[DFT (r2SCAN)] Fe8Ir (I4/mmm): atomic volume = 12 Å³ per atom
[DFT (r2SCAN)] Ta₂Nb₂As₃P₅ (P1): atomic volume = 17 Å³ per atom
[DFT-PBEsol] In4AlP4As (I-4m2): atomic volume = 25 Å³ per atom
[mBEEF] CsRb₂Cr₃Se₆ (Cm): atomic volume = 26 Å³ per atom
[DFT-PBEsol] Zr3TiMoC4 (Cm): atomic volume = 13 Å³ per atom
[MACE-MPA-0 (machine-learned potential)] TiO2 (P6222): atomic volume = 20 Å³ per atom; vs experimental value: TiO2 (P42/mnm): volume = 10.40 Å³/atom (diffraction)
[DFT-PBEsol] LaPd₃RhHg (R3m): atomic volume = 18 Å³ per atom
[DFT (r2SCAN)] Ta4GaGeC2 (P-6m2): atomic volume = 14 Å³ per atom
[DFT (r2SCAN)] Nb₂FeNiSn₂ (I4̄2d): atomic volume = 18 Å³ per atom
[SevenNet-0 (machine-learned potential)] Hf₅ZrSn₂Ge (Amm2): atomic volume = 22 Å³ per atom
[DFT (r2SCAN)] La₂Cu₆Al (P3̄m1): atomic volume = 17 Å³ per atom
[MACE-MPA-0 (machine-learned potential)] Sc₄SiTe₃ (I4/mmm): atomic volume = 24 Å³ per atom